Co2AgSi2 in P4/mbm, on the lattice of Co2CuSi2 | LAK | electronic DOS in a window of about ±0.2 eV centered on the Fermi energy: 0.272 states/eV per atom
TaNb5C3 in Cm | mBEEF | formation enthalpy: -0.55 eV atom⁻¹
Li2TlAsBr6 in No. 148 | DFT-PBEsol | m_h* (harmonic average over directions): 0.530 m_e | isotropic shear modulus μ (Hill approximation): 8.76 GPa | VRH-averaged elastic modulus E: 22.20 GPa | elastic constant C11: 34.27 GPa | elastic constant C12: 10.49 GPa
zinc-blende SiGe, under biaxial strain of +2.4% in the (110) plane | DFT (r2SCAN) (remark: without LO-TO splitting) | highest Γ-point phonon frequency: 407 1/cm [measured: Si0.5Ge0.5 (diamond-type random alloy, Fd-3m): highest zone-centre phonon = 490 cm⁻¹ (film, 300 K, Raman scattering)]
NaLi2ScP2 in P-3m1 | DD-RSH-CAM | calculated lowest direct band-gap energy E_dir: 2.011 eV
Mo2PtRh in No. 139 | r2SCAN+rVV10 | calculated bandgap energy: 0.00 eV
Cs2NaAsBr6 in No. 225 | DFT (r2SCAN) | formation enthalpy: -1.52 eV atom⁻¹
Zr2Ti2PbSb in No. 107 | r2SCAN+SOC | formation enthalpy: -0.51 eV atom⁻¹
CrRh4CuGa2 in No. 123 | DFT-PBEsol | atomic volume: 13.1 Å^3/atom
K2AlGaSe4 in No. 82 | DFT-PBEsol | static dielectric constant: 10.3
Ba4CaSe5 in No. 139, same cell size and shape as Ba4CaTe5 | DFT-PBEsol (remark: without LO-TO splitting) | highest Γ-point phonon frequency: 173 1/cm
ZnAlInTiO6 in R3 | DFT (LDA) | formation enthalpy: -2.59 eV atom⁻¹
Cu2CdTiS2Se2 in No. 42 | PET-OMat-S (machine-learned potential) | lowest zone-centre optic mode frequency (negative when imaginary): 53.45 1/cm
CuSeO3 in No. 2 | vdW-DF-cx (remark: not the ground state) | maximum atom-resolved spin moment: 0.548 μB [measured: CuSeO3 (monoclinic, P21/c): ordered moment = 0.46 μB (for Cu, 1.5 K, neutron diffraction)]
Ba2Ag2SnAs in P-6m2 | DFT-PBEsol | ρλ along the c-axis: 153.7 10⁻¹⁶ Ω m²
Zr6WPt in No. 139 | vdW-DF-cx | electronic DOS in a window of about ±0.2 eV centered on the Fermi energy: 1.155 states/eV per atom